Simulation summary

Formula; Space group; Method; Remark; Formation energy [eV per atom]; experiment
NaCl-type LuS; -; r²SCAN+D3(BJ); -; -2.23; formation enthalpy -416.6 kJ/mol, or -2.159 eV/atom (powder, 298 K, Knudsen effusion mass spectrometry with Gibbs-Duhem integration)
Zn3Cd2Se2Te3; R3m, rhombohedral; PBE; -; -0.51; -
ordered Cd0.5Zn0.5O; P4/mmm, tetragonal; MACE-MPA-0 (machine-learned potential); -; -1.20; -
CrMn2GaN; P4/mmm; PET-OMat-S (machine-learned potential); -; -0.32; -
Ba-Mn-Ni-Al compound BaMn6Ni2Al3; P6/mmm, hexagonal; PBE; -; 0.06; -
In2GaAlO6 (indium gallium aluminum oxide); R3, rhombohedral; PBEsol; doubtful: it includes the strain energy of another functional's geometry; -2.07; -
Fe3NiB2 (iron nickel boride); Fmm2, orthorhombic; LDA; doubtful: it includes the strain energy of another functional's geometry; -0.39; -
Ir-Cu-Ni-Al compound IrCu2NiAl4; Pmm2, orthorhombic; LDA; doubtful: it includes the strain energy of another functional's geometry; -0.51; -